Computed values

DFT-PBEsol run on Lu2BiO2 (I4/mmm) finished: computed band gap = 0.0 eV [observed: band gap = 0 eV (ThCr2Si2 type, a metal, no gap)]
rVV10 run on C6H16Al2Cl4N2 (P-1) finished: lowest optical phonon at the zone centre (negative if imaginary) = 47.22 cm⁻¹
DFT-PBEsol run on stannite Cu2HgGeS4 (I-42m), -2% uniaxial strain along [100] finished: energy relative to the unstrained cell = 1.266 meV/atom, uniaxial stress, positive in tension = -0.939 GPa
PET-OMat-S+D3(BJ) (machine-learned potential) run on zirconium silicon sulfide (P4/nmm), -1% equibiaxial strain in (110) finished: volume = 16 Å³ per atom [observed: unstrained ZrSiS (P4/nmm): volume = 16.86 Å³/atom (diffraction)]
N12-SX run on PbSnTe2 (P4/mmm), -2.25% equibiaxial strain in (001) finished: computed smallest direct gap = 0.200 eV
vdW-DF-C09 run on Cd2PbS3 (I4/mmm), on the lattice of Cd2HgS3 finished: density of states within about 0.2 eV of the Fermi level = 0.092 states/eV per atom
DFT-HSE06 run on Al2As4Ra2Sr (C2/m) finished: computed band gap = 0.8 eV
r2SCAN+D3(BJ) run on C8H26Al2N4 (P-1), at 4.5 GPa finished: longest distance from Al to its first shell of neighbours = 1.571 Å, change in volume = -18.72 %
DFT-HSE06 run on BaN3Ru (Cmcm) finished: density of states within about 0.2 eV of the Fermi level = 0.273 states/eV per atom
DFT-HSE06 run on USb2 (P4/nmm), +1.5% uniaxial strain along [110], other dimensions held finished: net magnetic moment = 0.0 μB per atom
MACE-MPA-0 (machine-learned potential) run on GaNi3Pd4 (I4/mmm) finished: bulk modulus = 166 GPa
DFT-PBEsol run on Bi2GeO5 (Cmc21), +1% equibiaxial strain in (100) finished: volume = 15 Å³ per atom [observed: unstrained Bi2GeO5 (Cmc21): volume = 14.46 Å³/atom (diffraction)]
DFT-PBEsol run on Mg3STe6Zn4 (R3m) finished: computed band gap = 1.3 eV
EAM (force field) run on PbW3 (Pm-3n), +0.5% equibiaxial strain in (111) finished: energy relative to the unstrained cell = 1.111 meV/atom, mean in-plane stress, positive in tension = 1.853 GPa
PBEsol+SOC run on Sr2CoPd3Ga4 (P-4m2) finished: net magnetic moment = 0.0 μB per atom
vdW-DF-cx run on Ge5S7 (C2/m) (remark: doubtful) finished: density of states within about 0.4 eV of the Fermi level = 0.193 states/eV per atom